DFT results

- Nb-Ga compound Nb5Ga3 (I4/mcm, tetragonal): SCAN mean atomic volume 16.7 Å3/atom; vs experiment: volume = 16.78 Å³/atom (diffraction)